Simulation summary

PdTl2F6 in P-3m1; GGA-PBEsol (remark: without LO-TO splitting); ω_max(Γ): 550 1/cm
Au2Bi2O2SSe in P4mm, No. 99; rev-vdW-DF2 (remark: without LO-TO splitting); ω_max(Γ): 405 1/cm
SrLi2Se2 in I4_1/amd, No. 141; SevenNet-0+D3(BJ) (machine-learned potential) (remark: without LO-TO splitting); ω_max(Γ): 494 1/cm
Si2CSn in Pmm2, No. 25; PET-OMat-S (machine-learned potential) (remark: without LO-TO splitting); ω_max(Γ): 691 1/cm
La2YO2 in I4/mmm, No. 139; HSE (remark: without LO-TO splitting); ω_max(Γ): 435 1/cm
ZnTi4In5 in P4/mmm, No. 123; MACE-MPA-0 (machine-learned potential) (remark: without LO-TO splitting); ω_max(Γ): 203 1/cm
MgBeZn2Se4 in I-42m; GGA-PBEsol (remark: without LO-TO splitting); ω_max(Γ): 481 1/cm
AuGaS2 in I-42d, No. 122; PET-OMat-S+D3(BJ) (machine-learned potential) (remark: without LO-TO splitting); ω_max(Γ): 355 1/cm
MgTi4Co5 in P4/mmm, No. 123; SevenNet-0 (machine-learned potential) (remark: without LO-TO splitting); ω_max(Γ): 300 1/cm
C8H6O4 in P-1, No. 2, at p = 2 GPa; PET-OMAD-S+D3(BJ) (machine-learned potential) (remark: without LO-TO splitting); ω_max(Γ): 3154 1/cm
MgGeTl2In2O8 in Cm, No. 8; SevenNet-0 (machine-learned potential) (remark: without LO-TO splitting); ω_max(Γ): 598 1/cm
CaIn2As in P4/mmm; PET-MAD-S 1.6 (machine-learned potential) (remark: without LO-TO splitting); ω_max(Γ): 183 1/cm
FeNi4In5 in P4/mmm, No. 123; SevenNet-l3i5 (machine-learned potential) (remark: without LO-TO splitting); ω_max(Γ): 193 1/cm
PbH3BrClF in Pnma, No. 62; r2SCAN+D3(BJ) (remark: without LO-TO splitting); ω_max(Γ): 1928 1/cm
Ni5In2 in Cccm, No. 66; PET-OMat-S (machine-learned potential) (remark: without LO-TO splitting); ω_max(Γ): 265 1/cm
gray As, -1% uniaxial strain parallel to [1-100]; rVV10 (remark: without LO-TO splitting); ω_max(Γ): 247 1/cm; vs lab value: unstrained As (R-3m): highest zone-centre phonon 257 cm⁻¹ (A1g mode, crystalline arsenic, Raman)
Ag2AuSb4 in C2/m, No. 12; GGA-PBEsol (remark: without LO-TO splitting); ω_max(Γ): 153 1/cm
cubic double perovskite Ba2YNbO6, +0.8% (001) biaxial strain; r²SCAN (remark: without LO-TO splitting); ω_max(Γ): 796 1/cm; vs lab value: unstrained Ba2YNbO6 (Fm-3m): highest zone-centre phonon 806 cm⁻¹ (powder, Raman)
Nb2Ge in I4/mmm, No. 139; PET-MAD-S 1.6 (machine-learned potential) (remark: without LO-TO splitting); ω_max(Γ): 217 1/cm
Mg2Ta2O7 in C2/m, No. 12; MACE-MPA-0 (machine-learned potential) (remark: without LO-TO splitting); ω_max(Γ): 894 1/cm
InAlS2Se in Cmc2_1, No. 36; MACE-MPA-0+D3(BJ) (machine-learned potential) (remark: without LO-TO splitting); ω_max(Γ): 460 1/cm
Lu2InGaC2O2 in P3m1, No. 156; SevenNet-0+D3(BJ) (machine-learned potential) (remark: without LO-TO splitting); ω_max(Γ): 562 1/cm
TaWCSi in R3m; MACE-MPA-0 (machine-learned potential) (remark: without LO-TO splitting); ω_max(Γ): 444 1/cm
BaPbO2 in P4/mmm; MACE-MPA-0 (machine-learned potential) (remark: without LO-TO splitting); ω_max(Γ): 256 1/cm